Calculated properties

## YSeH (space group P-6m2, No. 187), +1.2% uniaxial strain along [11-20]
HSE06@PBE results
calculated band gap: 2.23 eV

## KYS2 (space group R-3m, No. 166)
r2SCAN results
calculated band gap: 2.76 eV
experiment: KYS2 (R-3m): band gap 4.01 eV (doped, band edge in photoluminescence excitation)

## Pb2SeTe (space group R-3m, No. 166)
vdW-DF-cx results
calculated band gap: 0.62 eV
experiment: PbSe0.5Te0.5 (alloy, Fm-3m): band gap 0.3 eV (300 K, optical gap)

## TiRu3Al6 (space group Amm2), at 10 GPa
MS2 results
calculated band gap: 0.00 eV

## Cd4SeTe3 (space group I-42m, No. 121)
HSE06@PBE results
calculated band gap: 1.27 eV

## RbCuTiN2 (space group P-4m2)
PBE results
calculated band gap: 0.86 eV

## In2CdF4 (space group I4/mmm, No. 139)
HSE06 results
calculated band gap: 3.28 eV

## grattarolaite (Fe3PO7) (space group R3m, No. 160), +1.2% biaxial strain in the (0001) plane
mBJ results
remark: not the ground state
calculated band gap: 2.17 eV

## Mg2SnSiN4 (space group C2, No. 5)
PBE0@PBE results
calculated band gap: 3.94 eV

## wurtzite AlP (space group P63mc)
GW (G₀W₀@PBE) results
calculated band gap: 2.81 eV
experiment: AlP (phase not stated): band gap 2.5 eV (at 0 or 4 K)

## P2Te2Se, sheet
HSE06 results
calculated band gap: 0.97 eV

## SnSi3 (space group P-4m2), +1.8% shear strain between [100] and [001]
optB88-vdW results
calculated band gap: 0.46 eV

## AlCu (space group P3m1, No. 156)
PBE results
calculated band gap: 0.00 eV
experiment: AlCu (body-centered orthorhombic): band gap 0 eV (metallic, no gap)

## CdZn3S3Se (space group R3m), +2% biaxial strain in the (0001) plane
HSE06@PBE results
calculated band gap: 2.33 eV

## In2GaAsSb2 (space group Imm2, No. 44), +2.4% biaxial strain in the (010) plane
HSE06 results
calculated band gap: 0.00 eV

## MgSiAs2 (magnesium silicon arsenide) (space group Pna2_1, No. 33)
HSE06@PBE results
calculated band gap: 2.00 eV
experiment: MgSiAs2 (I-42d): band gap 1.83 eV

## elpasolite CLLC, at 1.5 GPa
LDA (VWN) results
calculated band gap: 4.51 eV

## HfPtS4 (space group P2/m, No. 10)
PBE0+D3(BJ) results
calculated band gap: 1.99 eV

## WSnS4 (space group Pmma, No. 51)
LDA results
calculated band gap: 0.00 eV

## WMoSe4, two-dimensional structure
HSE06@PBE results
calculated band gap: 2.10 eV

## FePtB2 (space group Imma, No. 74)
PBEsol results
calculated band gap: 0.00 eV

## HgSb3 (space group Pm-3m, No. 221)
r2SCAN results
calculated band gap: 0.00 eV

## Ge2SbScTe5 (space group P3m1)
PBE0 results
calculated band gap: 1.25 eV

## zincblende niobium nitride (space group F-43m, No. 216)
PBEsol results
calculated band gap: 0.00 eV
experiment: NbN (Fm-3m): band gap 0 eV (a metal, no gap)

## Ba2ZrSnO6 (space group P4/mmm, No. 123)
HSE06@PBE results
calculated band gap: 5.21 eV
experiment: BaZr0.5Sn0.5O3 (alloy, Pm-3m): band gap 4.2 eV (UV-vis diffuse reflectance at room temperature)

## zincblende SiGe (space group F-43m, No. 216)
WC results
calculated band gap: 0.48 eV
experiment: Si0.5Ge0.5 (alloy, amorphous): optical gap 1.43 eV (film, hydrogenated a-Si,Ge:H, about 50 at.% Ge, magnetron sputtered, Tauc plot)

## Ni6Ge2P (space group P-62m, No. 189), at 2 GPa
PBE results
calculated band gap: 0.00 eV

## Cs2PbCdCl6 (space group P4/mmm), +0.5% biaxial strain in the (001) plane
HSE06@PBE results
calculated band gap: 1.99 eV

## Mg3Ti2O7 (space group Cmc2_1, No. 36)
HSE06 results
calculated band gap: 4.46 eV

## Ru3PtRh2 (space group P3m1), -3% biaxial strain in the (0001) plane
PBEsol results
calculated band gap: 0.00 eV

## diamond cubic silicon (space group Fd-3m, No. 227)
HSE03 results
calculated band gap: 1.00 eV
experiment: band gap 1.17 eV (diamond cubic, 0 K, literature experimental gap versus temperature)

## Sc3AlN4 (space group C2/m)
HSE06 results
calculated band gap: 1.36 eV